{"compound": "BaPbTi2O6", "space_group": "P4mm", "method": "MACE-MPA-0+D3(BJ) (machine-learned potential)", "atomic volume [Å^3/atom]": 12.8}
{"compound": "V4ZnCuC2", "space_group": "P-6m2", "method": "WC", "atomic volume [Å^3/atom]": 11.5}
{"compound": "ordered GaP0.5As0.5", "space_group": "P21/m", "method": "DFT (LDA)", "atomic volume [Å^3/atom]": 21.3}
{"compound": "CsRbLi2I4", "space_group": "Imm2", "system": "+1% equibiaxial strain in (100)", "method": "MACE-MPA-0 (machine-learned potential)", "atomic volume [Å^3/atom]": 43.5}
{"compound": "Ta2Mo2CN", "space_group": "P-3m1", "method": "DFT-HSE06", "atomic volume [Å^3/atom]": 12.9}
{"compound": "NbTiGe2", "space_group": "P2/m", "method": "r2SCAN+SOC", "atomic volume [Å^3/atom]": 16.4}
{"compound": "NaBi2TaO6", "space_group": "R3", "method": "DFT-PBEsol", "atomic volume [Å^3/atom]": 14.2}
{"compound": "Ba3SrCa2S6", "space_group": "Cm", "method": "DFT-PBEsol", "atomic volume [Å^3/atom]": 27.6}
{"compound": "Ba2SrCaC4O12", "space_group": "Pm", "method": "DFT-r2SCAN", "atomic volume [Å^3/atom]": 14.0}
{"compound": "marcasite FeS2", "space_group": "Pnnm", "system": "at 8 GPa", "method": "DFT-PBEsol", "atomic volume [Å^3/atom]": 12.5, "measured": "FeS2 (Pnnm) at ambient pressure: volume = 13.61 Å³/atom (diffraction)"}
{"compound": "In2Ga2S5Se", "space_group": "C2", "method": "DFT-PBEsol", "atomic volume [Å^3/atom]": 20.5}
{"compound": "Hg2Zn3S2Te3", "space_group": "R3m", "system": "+0.5% equibiaxial strain in (10-10)", "method": "r2SCAN+rVV10", "atomic volume [Å^3/atom]": 27.1}